First-principles data

We ran DFT-HSE06 on L12 CoPt₃ (+1.5% (001) biaxial strain) and found that its volume is 14.8 Å³ per atom. Experiment gives unstrained CoPt3 (Pm-3m) a volume of 14.06 Å³/atom (diffraction). We ran MACE-MPA-0 (machine-learned potential) on Mo1 Nb2 Ni1 [P4/mmm] and found that its volume is 15.7 Å³ per atom. When Ge2 Ru1 [C2/m] (under uniaxial strain of +0.5% in the [100] direction) is calculated with DFT-HSE06, the volume is 15.3 Å³ per atom. When MoGaO4 [Cmmm] is calculated with DFT-PBEsol, the volume is 10.4 Å³ per atom.